{"formula": "PbSn2S2Se", "sg": "Cmc21, No. 36", "xc": "DFT (LDA)", "remark": "doubtful: it includes the strain energy of another functional's geometry", "formation enthalpy [eV/atom]": -0.47}
{"formula": "Ti-Pt-Cu-Au compound TiPtCuAu", "sg": "I-4m2, No. 119", "xc": "OFR2", "total magnetic moment per atom [μ_B/atom]": 0.12}
{"formula": "Ta-Ti-W-Ir compound Ta3Ti3WIr5", "sg": "Cmmm, No. 65", "case": "(2,2) superlattice", "xc": "DFT-PBEsol", "mean density of states in a window of roughly ±0.4 eV centred on EF [states/eV per atom]": 0.731}
{"formula": "zirconium orthogermanate (ZrGeO4)", "sg": "I41/amd, No. 141", "xc": "DFT-HSE06", "formation enthalpy [eV/atom]": -2.71}
{"formula": "Fe-Co-Pt compound FeCo4Pt", "sg": "Amm2, No. 38", "xc": "PBEsol+DMFT", "largest long-lived d-shell local moment in the paramagnetic state [Bohr magnetons]": 2.019, "largest equal-time local magnetic moment of any d shell [Bohr magnetons]": 2.493}
{"formula": "BaSrAu2As2", "sg": "P-6m2", "case": "2 + 2 superlattice", "xc": "DFT-PBEsol", "bulk modulus B0 [GPa]": 62}
{"formula": "ordered MgSi0.5Ge0.5O3", "sg": "C2/m, No. 12", "case": "(1,1) superlattice", "xc": "rigid-ion Morse (force field)", "Debye temperature from elastic constants [K]": 641.8}
{"formula": "ordered Zr0.5Ti0.5MoMgC", "sg": "P3m1, No. 156", "case": "(2,2) superlattice", "xc": "DFT (LDA)", "remark": "doubtful: it includes the strain energy of another functional's geometry", "formation enthalpy [eV/atom]": -0.28}
{"formula": "TiNiGeSi", "sg": "Pm, No. 6", "xc": "DFT (LDA)", "mean density of states in a window of roughly ±0.4 eV centred on EF [states/eV per atom]": 0.577}
{"formula": "ordered Ta0.5Nb0.5VCr", "sg": "P-4m2, No. 115", "case": "(2,2) superlattice", "xc": "SevenNet-l3i5 (machine-learned potential)", "V/N [Å³ per atom]": 14.6}
{"formula": "Zr2TiSnS2Se6", "sg": "Cm, No. 8", "case": "(2,2) superlattice", "xc": "r2SCAN+D3(BJ)", "volumetric mass density [g/cm^3]": 5.036, "mean distance to the closest neighbouring atom [Å]": 2.575, "unit-cell parameter a [Å]": 13.83, "length of lattice vector b [Å]": 3.702, "c [Å]": 22.93, "lattice angle β of the conventional cell [degrees]": 94.79}
{"formula": "ordered Li0.5Na0.5Ta0.5Nb0.5Se3", "sg": "Cm, No. 8", "case": "(1,1) superlattice", "xc": "HSE06@PBE", "computed E_gap [eV]": 1.79}
{"formula": "Ta-Pd-Ir compound Ta2Pd5Ir5", "sg": "P2/m, No. 10", "case": "(1,1) superlattice", "xc": "HISS", "computed E_gap [eV]": 0.00}
{"formula": "InGa2AsPSb", "sg": "Pmn21, No. 31", "case": "(2,2) superlattice", "xc": "DFT-r2SCAN", "average distance from P to its 4 nearest neighbors [Å]": 2.448}
{"formula": "VZnGa2", "sg": "I-4m2", "xc": "DFT-PBEsol", "mean density of states in a window of roughly ±0.4 eV centred on EF [states/eV per atom]": 0.539}
{"formula": "Ag-Pt-Au compound Ag4PtAu", "sg": "P-3m1, No. 164", "case": "(1,1) superlattice", "xc": "DFT (LDA)", "mean density of states in a window of roughly ±0.4 eV centred on EF [states/eV per atom]": 0.304}
{"formula": "manganese gallium selenide Mn2Ga2Se5", "case": "sheet, 2L, θ = 0°, Se aligned over a deeper Se atom", "xc": "DFT-HSE06", "total magnetic moment per atom [μ_B/atom]": 1.11}
{"formula": "ZnSiO3", "sg": "R3c", "xc": "rigid-ion Morse (force field)", "Hill shear modulus [GPa]": 74.98, "E_VRH [GPa]": 198.8, "elastic constant C11 [GPa]": 406.6, "elastic constant C12 [GPa]": 166.8, "elastic constant C13 [GPa]": 73.42, "elastic constant C33 [GPa]": 309.4}
{"formula": "CoPdPt6Si2Ge2", "sg": "P1, No. 1", "case": "(2,2) superlattice", "xc": "PET-OMat-S (machine-learned potential)", "formation enthalpy [eV/atom]": -0.46}
{"formula": "calcium iridium platinum silicide CaIrPtSi2", "sg": "P4/nmm, No. 129", "xc": "DFT-r2SCAN", "unit-cell parameter a [Å]": 4.116, "c [Å]": 10.03, "volumetric mass density [g/cm^3]": 9.449, "mean distance to the closest neighbouring atom [Å]": 2.567, "average distance from Si to its 4 nearest neighbors [Å]": 2.420}
{"formula": "francium zinc arsenide FrZnAs", "sg": "P-6m2, No. 187", "xc": "DFT-HSE06", "computed E_gap [eV]": 0.64}
{"formula": "Co-Ni-Cu-Al compound CoNiCuAl3", "sg": "Pmma, No. 51", "case": "(2,2) superlattice", "xc": "SOGGA", "mean density of states in a window of roughly ±0.4 eV centred on EF [states/eV per atom]": 0.407, "spin polarization ratio near the Fermi energy [%]": 0.98, "maximum local spin moment [Bohr magnetons]": 0.192}
{"formula": "Mn-Fe-Pd-Ni compound MnFe3PdNi", "sg": "Pm, No. 6", "xc": "OFR2", "total magnetic moment per atom [μ_B/atom]": 1.94}
{"formula": "ordered Zr0.5Ti0.5S", "sg": "Pmma, No. 51", "case": "(1,1) superlattice", "xc": "OFR2", "mean density of states in a window of roughly ±0.4 eV centred on EF [states/eV per atom]": 0.531}
{"formula": "Ir-Fe-Co-Ni compound IrFe2Co2Ni", "sg": "P2, No. 3", "case": "(1,1) superlattice", "xc": "DFT-PBEsol", "formation enthalpy [eV/atom]": 0.02}
{"formula": "A-type Y2O3", "sg": "P-3m1", "xc": "MS1", "formation enthalpy [eV/atom]": -3.70, "experiment": "Y2O3 (Ia-3): formation enthalpy -3.9494 eV/atom (298 K)"}
{"formula": "NbMoAs2", "sg": "Imm2", "case": "1 + 1 superlattice", "xc": "DFT-PBEsol", "mean density of states in a window of roughly ±0.4 eV centred on EF [states/eV per atom]": 0.443, "Hill shear modulus [GPa]": 102.4, "E_VRH [GPa]": 260.5, "highest zone-center phonon frequency of the computed cell [1/cm]": 301.2, "isotropic Poisson ratio (VRH)": 0.272, "longitudinal wave speed cL in a polycrystal [km s⁻¹]": 6.184}
{"formula": "Ta-V-Fe-Ru compound Ta4V2FeRu", "sg": "P4/mmm, No. 123", "case": "(2,2) superlattice", "xc": "DFT-PBEsol", "remark": "doubtful", "magnetocrystalline anisotropy energy E_MCA (positive favors an easy axis) [meV atom⁻¹]": -0.041}
{"formula": "B2 PdCu", "sg": "Pm-3m", "xc": "DFT-PBEsol", "formation enthalpy [eV/atom]": -0.11, "experiment": "formation enthalpy -25.3 kJ/mol"}
{"formula": "Ti4Sn2CP", "sg": "P-3m1", "case": "1 + 1 superlattice", "xc": "OFR2", "mean density of states in a window of roughly ±0.4 eV centred on EF [states/eV per atom]": 0.602}
{"formula": "La2Ir3NiAs4", "sg": "P-4m2", "xc": "DFT-PBEsol", "mean density of states in a window of roughly ±0.4 eV centred on EF [states/eV per atom]": 0.604}
{"formula": "Y2N", "sg": "P63mc", "xc": "WC", "mean density of states in a window of roughly ±0.4 eV centred on EF [states/eV per atom]": 0.860}